First-principles data

1. Co1 Cu1 Sn1 [I4mm], pressure: 8 GPa: r2SCAN atomic volume 13.6 Å^3/atom
2. Hf2 N3 Zr2 [R3m], uniaxially strained by +0.8% along [0001]: PET-MAD-S 1.6 (machine-learned potential) atomic volume 13.6 Å^3/atom
3. Mg4Zn2STe5 [P3m1]: HSE03+SOC atomic volume 24.1 Å^3/atom
4. Cd1 Ni2 Sc3 [P4/mmm]: HSE06 atomic volume 17.9 Å^3/atom
5. C6H10F6N2Si [P2/c]: r2SCAN+D3(BJ) atomic volume 9.1 Å^3/atom [observed: volume 9.40 Å³/atom (100 K, diffraction)]
6. Ag1 In1 Se4 Si1 [I-4]: WC atomic volume 24.8 Å^3/atom
7. Cs1 N4 Rb1 V2 [F-43m], (001) plane strained biaxially by -1.2%: r2SCAN atomic volume 17.6 Å^3/atom
8. FeIrMnGa [F-43m]: r2SCAN atomic volume 13.5 Å^3/atom